Computed values

| Crystal | Symmetry | System | Method | Volume [Å³ per atom] | experiment |
|---|---|---|---|---|---|
| BaSrFeRuO6 | R-3m | superlattice, 2/2 stacking | HSE06 | 12 | - |
| TaMo3 | Fm-3m | - | EAM (force field) | 16 | - |
| Nb2CoIrSi2 | P-4m2 | superlattice, 1/1 stacking | MS-B86bl | 16 | - |
| K2NbCl2Br4 | C2/m | - | SevenNet-0 (machine-learned potential) | 33 | - |
| La2AuZnSiGe | P-6m2 | superlattice, 1/1 stacking | r2SCAN | 23 | - |
| Zr2HfGeO8 | I-4 | 1 + 1 superlattice | LAK | 11 | - |
| MoAs | I4_1md | - | HSE06 | 16 | - |
| InSnBi | P3m1 | - | LDA | 28 | - |
| ceria (CeO2) | Fm-3m | - | r2SCAN | 13 | volume = 13.18 Å³/atom (298 K, diffraction) |
| Nb2CrRh | P4/mmm | - | r2SCAN | 15 | - |
| UNiP2 | P4/nmm | - | PBEsol | 15 | - |
| Y2PdAg | Fm-3m | - | PBEsol | 22 | - |
| ordered Ba0.5Sr0.5TiO3 | Pmm2 | superlattice, 1/1 stacking | PBEsol | 12 | - |
| YZrCoNiAl | Pmm2 | superlattice, 1/1 stacking | PET-OMat-S (machine-learned potential) | 17 | - |
| Au3GaSe4 | I-42m | - | PET-OMat-S (machine-learned potential) | 26 | - |
| CsKCAs2 | C2/m | 4 + 4 superlattice | r2SCAN | 37 | - |
| anatase-type ZrO2 | - | - | SCAN+rVV10 | 14 | ZrO2 (P21/c): volume = 11.88 Å³/atom (diffraction) |
| MnFe2Si | P4/mmm | - | PBEsol | 11 | MnFe2Si (Fm-3m): volume = 10.92 Å³/atom (diffraction) |
| ordered RhAl0.5Ga0.5 | R-3m | superlattice, 4/4 stacking | r2SCAN | 13 | - |
| Al2Te3 | I4_1md | - | r2SCAN | 36 | - |
| ordered Mo0.5W0.5Pt2 | Pmmm | superlattice, 1/1 stacking | PET-MAD-S 1.6 (machine-learned potential) | 15 | - |
| Ba2Sr2SbBiO | Cm | 2 + 2 superlattice | r2SCAN | 34 | - |
| RhAl4 | I4/m | - | PBEsol | 15 | - |
| AlGaS2Te | Imm2 | superlattice, 1/1 stacking | AM05 | 25 | - |